rhombohedral In₆TeO₁₂(0001) surface (R-3) by r2SCAN => ionization potential 7.2 eV
tetragonal RaSrTi₂O₆ (I4mm) by HSE06 => cell volume per atom 13 Å^3/atom
tetragonal Co₂B (I4/mcm) by r2SCAN => K_0 281 GPa
orthorhombic HfSe₅ (Cmcm) by vdW-DF3-opt2 => cell volume per atom 26 Å^3/atom
monoclinic Cu₂MgSiTeSe₃(11-2) surface (Cm) by r2SCAN => specific surface energy 0.4 J/m2
kesterite Cu₂MgSnSe₄ by r2SCAN with the gap of HSE06, with independent particles => Im(ñ) of the film at 248 nm 1.35, film RI at 248 nm 2.67
hexagonal CaScIn (P6₃/mmc) by r2SCAN => cell volume per atom 27 Å^3/atom
cubic W₃Fe₃C(100) surface (Fd-3m) by r2SCAN => specific surface energy 3.2 J/m2
orthorhombic Ra₂PrInSe₅ (Cmc2₁) by HSE06 (remark: without spin-orbit coupling) => assured n-type complexity factor calculated with the HSE06 hybrid functional 1, assured HSE06 electron DOS effective mass 0.26 m0, min[E_CB2(k) − E_CB1(k)] for k near the CBM (HSE06, up to 5 eV) 0.67 eV
KCuHfS3 (Cmcm), (130) surface by r2SCAN => specific surface energy 0.4 J/m2
orthorhombic Sc₃AuO(031) surface (Imma) by r2SCAN+rVV10 => specific surface energy 1.8 J/m2
α-K₂CO₃ by r2SCAN => net spin moment 0.0 μB/atom
monoclinic ZnSiAsP (Cc), temperature: 300 by r2SCAN => r2SCAN-BTE phonon thermal conductivity at room temperature, maximised over all directions 24.89 W m-1 K-1, average LTC at room temperature excluding isotope scattering, from r2SCAN Boltzmann transport calculations 23.13 W m-1 K-1, 4ph scattering rate Γ_4ph normalised by the total rate for heat-carrying modes at room temperature (BTE with r2SCAN force constants) 6.2 %, cutoff MFP giving half of the total lattice thermal conductivity at room temperature by the BTE with the r2SCAN meta-GGA 383.1 nm, r2SCAN-BTE κ_l ∥ a at room temperature 21.86 W m-1 K-1, b-axis lattice thermal conductivity at room temperature from the Boltzmann transport equation with r2SCAN 20.77 W m-1 K-1
orthorhombic ZrNb₂C₃ (Immm) by isotropic Eliashberg theory in r2SCAN => isotropic Eliashberg T_c (r2SCAN, SOC-corrected where applicable) 9.2 K
orthorhombic Sc₃CrC₃ (Cmcm) by PBEsol => cell volume per atom 13 Å^3/atom
tetragonal Pd₄Cu₃Al₂(116) surface (I4/mmm) by r2SCAN => WF 4.5 eV
orthorhombic Sc₃Zn₂Al (Cmmm) by r2SCAN+rVV10 => shear elastic modulus 47 GPa, Young's modulus E 119 GPa
epsilon-FeO(OH) (Pmn21) by r2SCAN+U => K_0 145 GPa; vs expt.: bulk modulus 135 GPa (synchrotron X-ray diffraction)
tetragonal Zr₄AgIn₃ (I4/mmm) by r2SCAN => bandwidth of hyperbolic dispersion 0.00 eV, C*_ab 1, CIELAB lightness 73, redness (a*) 1, CIE 1976 colour parameter b* -1, lowest of the three principal plasma energies 2.81 eV
rhombohedral ordered Mg₀.₅Cd₀.₅Te₀.₅Se₀.₅ (R3m) by HSE06 => theoretical minimum direct band gap 1.83 eV, theoretical E_g (with SOC) 1.53 eV
orthorhombic Hf₃AlC (Cmcm) by r2SCAN => shear elastic modulus 109 GPa, Young's modulus E 264 GPa
monoclinic ordered Mg₃In₀.₅Ga₁.₅ (P2₁/m) by r2SCAN => shear elastic modulus 21 GPa, Young's modulus E 55 GPa
orthorhombic Sc₅Mo₂C₇ (Cmmm) by r2SCAN => r2SCAN product λ⟨ω²⟩ of EPC constant and mean square phonon frequency 506 meV², logarithmic average phonon frequency ω_log in r2SCAN 36.1 meV
LiTaO3 (Pnma) by r2SCAN => K_0 88 GPa; vs expt.: LiTaO3 (trigonal, R3c): bulk modulus 126.36 GPa (298 K, adiabatic, Hill average of single-crystal elastic constants)